M06 run on Ga2SSe2 in Imm2, +2% biaxial strain in the (001) plane finished: computed band gap E_g = 3.0 eV
optB86b-vdW run on Na2YAsO4 in P2/m finished: computed band gap E_g = 1.6 eV
SCAN run on CsCd4P2As in P4/mmm, constrained to the CsMg4P2As lattice finished: computed band gap E_g = 0.7 eV
DFT-r2SCAN run on wurtzite AlSb in P63mc, +1.5% biaxial strain in the (0001) plane finished: computed band gap E_g = 1.1 eV; vs measured: unstrained AlSb (zincblende, F-43m): band gap 1.63 eV
DFT-HSE06 run on Au2GaAlO4 in Pmma finished: computed band gap E_g = 1.4 eV
DFT-r2SCAN run on Na3Sr3AsSb2 in P-62m finished: computed band gap E_g = 1.6 eV
HSE06+D3(BJ) run on Bi2Sb2SeTe5 in C2/m finished: computed band gap E_g = 0.5 eV
HISS run on NbRuIrCo in Pmmm, at 4.5 gigapascals finished: computed band gap E_g = 0.0 eV
HSEsol run on ordered Mg0.75Cd0.25S in Cmmm finished: computed band gap E_g = 2.5 eV
DFT-PBEsol run on CaPd5Si in P4/mmm finished: computed band gap E_g = 0.0 eV
DFT-HSE06 run on pyrochlore lutetium titanate, -0.5% strain applied along the [001] axis finished: computed band gap E_g = 4.3 eV
Hartree-Fock run on ε-indium monoselenide, +0.8% strain applied along the [0001] axis finished: computed band gap E_g = 6.9 eV; vs measured: unstrained InSe (P-6m2): band gap 1.31 eV (4 K, near-band-edge photoluminescence peak)
RS-DDH run on K2Li4BiAs in Pmm2 finished: computed band gap E_g = 1.1 eV
LAK run on Hg2Zn4S3Te3 in P3m1 finished: computed band gap E_g = 0.0 eV
HSE03 run on W2AuPd3 in Pmm2, +2.4% strain applied along the [001] axis finished: computed band gap E_g = 0.0 eV
DD-RSH-CAM run on K4Cu4SeS3 in Imm2, ε_biax = -2.4% in the (010) plane finished: computed band gap E_g = 2.0 eV
DFT-HSE06 run on Ba2Ta2Se2OF2 in I4/mmm finished: computed band gap E_g = 0.0 eV
GLLB-SC run on alpha-silver gallium oxide, under +1.5% shear between [11-20] and [0001] finished: computed band gap E_g = 1.6 eV; vs measured: unstrained AgGaO2 (α, delafossite, R-3m): band gap 2.38 eV
DFT-HSE06 run on AgGaSe2O8 in C2/m finished: computed band gap E_g = 3.4 eV
evGW0@r2SCAN run on indium vanadate-V finished: computed band gap E_g = 3.4 eV
DFT-PBEsol run on Y6BiO12 in R-3, -1.6% strain applied along the [0001] axis finished: computed band gap E_g = 0.0 eV
GW (G0W0@r2SCAN) run on B3 beryllium sulfide finished: computed band gap E_g = 4.7 eV; vs measured: band gap 5.5 eV
DD-RSH-CAM run on Ba3OSe2 in P-3m1 finished: computed band gap E_g = 3.3 eV
optB86b-vdW run on In4P3As in Amm2 finished: computed band gap E_g = 0.1 eV